1. orthorhombic ordered BaAg2Sn0.5Ge1.5 (No. 38): PET-MAD-S 1.6 (machine-learned potential) B0 58 GPa
2. hexagonal SrHfCu4Al2 (No. 187), substitutional cobalt on the copper site (Co_Cu) (7-fold site), substituted fraction x = 1/16: DFT-PBEsol substitution energy E_sub 0.14 eV
3. orthorhombic ordered AlSb0.75P0.25 (No. 74): DFT-HSE06 volume per atom 28.2 Å3/atom
4. tetragonal ordered Hg0.75Zn0.25Te(100) (No. 121), 16.0 Å thick film: DFT-HSE06 calculated Eg^dir 1.358 eV
5. monoclinic InGaTe3(100) (No. 5), 19.1 Å thick film: DFT-HSE06 (remark: doubtful: the cell's symmetry or starting geometry may have kept it from a lower structure) ionization potential 5.57 eV
6. PbBrI (Pnma), (110) surface, 10.0 Å film: DFT-PBEsol surface energy per unit area 0.23 J m⁻²
7. monoclinic Ba2VS4 (No. 11), substitutional indium on the vanadium site (In_V), substituted fraction x = 1/4: DFT-r2SCAN substitution energy E_sub 1.08 eV
8. tetragonal LaAgOSe(100) (No. 129), 10.2 Å thick film: TASK calculated band gap 1.88 eV
9. HfSn2S2Te3Se (P1): r²SCAN+D3(BJ) (remark: doubtful: it relaxed to a cell whose proportions differ from the given one's by over 8%) ΔHf -0.61 eV per atom
10. In2Al4P3As3 (P3m1), Sb substituting for P (site 3 of 3), 1 in 12: HISS calculated max. energy gap near EF 1.898 eV, calculated energy of the lowest unoccupied state relative to the highest occupied state 1.898 eV
11. Ni3In (I4/mmm): vdW-DF-C09 (remark: doubtful: it includes the strain energy of another functional's geometry) ΔHf 0.00 eV per atom [observed: Ni3In (P63/mmc): formation enthalpy -46.93 kJ/mol (298.15 K, experimental value quoted from Schmid)]
12. rhombohedral Ti4Co3 (No. 148), substitutional hafnium on the titanium site (Hf_Ti) (next to 7 Co and 7 Ti), substituted fraction x = 1/16: DFT-r2SCAN length of lattice vector a 11.38 Å, unit cell dimension c 5.246 Å, average nearest-neighbor distance at the 14-coordinate dopant site 2.842 Å, relative change in mean atomic volume 1.512 %